DFT results

A 2D sheet of WReS4 was studied in GGA-PBEsol, where its mean distance to the nearest neighbour equals 2.381 Å, its height between the outermost atoms equals 3.294 Å, its lattice constant a equals 3.096 Å, its lattice constant b equals 5.451 Å and its mean distance from the W site to its 6 nearest neighbours equals 2.410 Å.

Within GGA-PBE, ordered NbWS0.5Se3.5 (Pm) (biaxial ε_∥ = +1%, (001) plane) is found to have a density of states within about 0.4 eV of the Fermi level of 0.441 states/eV per atom.

A sheet of Sn3S4Se2 (+1.5% biaxial strain in its plane) was studied in GGA-PBEsol, where its hole mass (harmonic mean over directions) equals 0.464 m_e.

Within CHGNet 0.3.0 (machine-learned potential), ordered Si0.75Ge0.25O2 (R-3) (biaxial ε_∥ = +3%, (0001) plane) is found to have an energy relative to the unstrained cell of 14.18 meV/atom and a mean in-plane stress, positive in tension of 7.885 GPa.

ScBiAl2O6 (P4/mmm) was studied in DFT-LDA, where its calculated smallest direct gap equals 2.745 eV.

LaRh2As2 (P4/nmm) was studied in GGA-PBE, where its density of states within about 0.2 eV of the Fermi level equals 0.700 states/eV per atom.

Within GGA-PBE, Pb2ZrTiO6 (Pmm2) (-2% uniaxial strain along [001]) (remark: doubtful) is found to have a mean electron effective mass of 1.11 electron masses.

Within GGA-PBEsol, dolomite-type MgB2SnO6 (using the MgB2TiO6 cell parameters) is found to have a mean distance to the nearest neighbour of 1.507 Å and a mean distance from the Sn site to its 6 nearest neighbours of 2.049 Å.

Within MACE-MPA-0 (machine-learned potential), ordered BaZr0.5Ti0.5O3 (P4mm) (initial space group Cm) is found to have a volume of 14.5 Å³ per atom.

Ti2NbVO8 (Cmm2) (at 12 GPa) was studied in GGA-PBEsol, where its longest distance from Nb to its first shell of neighbours equals 1.975 Å and its change in volume equals -4.609 %.

A 2D sheet of PbSeO3 (both in-plane lattice constants changed by +1.5%) was studied in GGA-PBEsol, where its hole mass (harmonic mean over directions) equals 2.343 m_e, its energy relative to the unstrained cell equals 1.345 meV/atom and its mean in-plane stress, positive in tension equals 0.363 N/m.

Within GGA-PBE, Ta3Ru2 (P4/mmm) (biaxial ε_∥ = +0.5%, (100) plane) is found to have a calculated band gap of 0.00 eV.

Ti4Ir7Ge6 (Im-3m) (on the lattice of Ti4Co7Ge6) was studied in GGA-PBE, where its density of states within about 0.4 eV of the Fermi level equals 0.437 states/eV per atom.

Ba2CuTlO5 (Tl-1201) was studied in GGA-PBE, where its volume equals 16.0 Å³ per atom. Experimentally, Ba2CuTlO5 (P4/mmm) has a volume of 15.71 Å³/atom (diffraction).

GaAl2P3 (P3m1) (using the GaAl2As3 cell parameters) was studied in GGA-PBE (remark: without LO-TO splitting), where its highest zone-center phonon frequency equals 377 cm⁻¹.

SnGe (F-43m) was studied in DFT-LDA (remark: doubtful: it includes the strain energy of another functional's geometry), where its energy relative to the R-3m structure equals -79.89 meV/atom.